Dion–Jacobson layered perovskite CsLaNb2O7: theory against experiment

Highest zone-center phonon (calculated without LO-TO splitting): calculated: r²SCAN 931 cm⁻¹ | measured: 930 cm⁻¹ (powder, Raman)